| compound | space group | case | functional | remark | volume [Å³/atom] | expt. |
|---|---|---|---|---|---|---|
| Ti2Hf2CN3 | R3m | under biaxial strain of +1% in the (0001) plane | PBE | - | 11 | - |
| Si2GeC | P-4m2 | - | PBE | - | 15 | - |
| Zn2CdO3 | Imm2 | under biaxial strain of -0.75% in the (100) plane | PBE+D4 | - | 13 | - |
| HgCdTe2 | P-4m2 | - | PET-OMat-S (machine-learned potential) | - | 37 | - |
| KCuH3 | I4/mcm | - | r2SCAN | - | 12 | - |
| MnHo2Ge3 | P6/mmm | - | PBE | - | 20 | - |
| Li3Fe3Se4 | Cm | under biaxial strain of -4.5% in the (001) plane | PBEsol | - | 17 | - |
| Al5InP2As4 | Pmm2 | under biaxial strain of +1.2% in the (010) plane | PBEsol | - | 23 | - |
| moncheite (platinum ditelluride) | - | uniaxial strain ∥ [0001]: +3% | rev-vdW-DF2 | - | 26 | unstrained PtTe2 (P-3m1): volume = 24.43 Å³/atom (diffraction) |
| PtTi6ZrSi8 | Pm | at a pressure of 7.5 GPa | PET-OMAD-S (machine-learned potential) | - | 14 | - |
| BST50 | Cm | - | PBEsol | - | 12 | - |
| Ti4Si3Ge | P2/m | - | r2SCAN | - | 15 | - |
| GaLa3N4 | Pm-3m | - | MACE-MPA-0 (machine-learned potential) | - | 17 | - |
| CuZrSiAs | P4/nmm | under biaxial strain of +2% in the (001) plane | PBE | - | 17 | - |
| Ge2HfNbO6 | I4mm | at 6 GPa | PBE | - | 13 | - |
| Pt5PdGeSi5 | Pm | - | PET-OMat-S (machine-learned potential) | - | 15 | - |
| TiHfPbSrO6 | Pmmm | under biaxial strain of +1.5% in the (001) plane | PET-OMAD-S+D3(BJ) (machine-learned potential) | - | 13 | - |
| AlGaN2 | P3m1 | under biaxial strain of -1.5% in the (0001) plane | PET-OMAD-S (machine-learned potential) | - | 11 | - |
| FeK3Si2O7 | P63/mmc | - | PBE+U | - | 14 | - |
| Mo3WS8 | Imm2 | +0.75% uniaxial strain along [001] | PBE+D3(BJ) | - | 17 | - |
| Sc3V3Bi2 | Amm2 | at 1 GPa | PBE | doubtful | 20 | - |
| CrMoN2 | P-3m1 | +2% biaxial strain in the (0001) plane | PBEsol | - | 9 | - |
| CuAlCl4 | P-42c | - | MACE-MPA-0+D3(BJ) (machine-learned potential) | - | 24 | CuAlCl4 (Pna21): volume = 25.06 Å³/atom (293 K, diffraction) |
| Mg4SeTe3 | Cm | under biaxial strain of +3% in the (001) plane | PET-OMAD-S (machine-learned potential) | - | 32 | - |
| scheelite-type thallium pertechnetate | - | - | SevenNet-0 (machine-learned potential) | - | 19 | - |
| Sn2InAg | P-6m2 | uniaxial strain ∥ [11-20]: -2% | PBEsol | - | 25 | - |
| Al3As2Sb | P3m1 | uniaxial strain ∥ [1-100]: -1.5% | PBEsol | - | 25 | - |
| ScGaSb2 | C2221 | - | PBEsol | - | 23 | - |
| lithium orthogermanate | P-1 | - | PBEsol | - | 10 | Li4GeO4 (Cmcm): volume = 9.60 Å³/atom (diffraction) |
| cuprous chromite | C2/m | - | PET-OMat-S (machine-learned potential) | doubtful | 11 | CuCrO2 (R-3m): volume = 10.91 Å³/atom (diffraction) |
| Ba2ZrHfO6 | Fm-3m | - | r2SCAN | - | 15 | - |
| MoNbS3Se | P3m1 | - | PBE+D3(BJ) | - | 19 | - |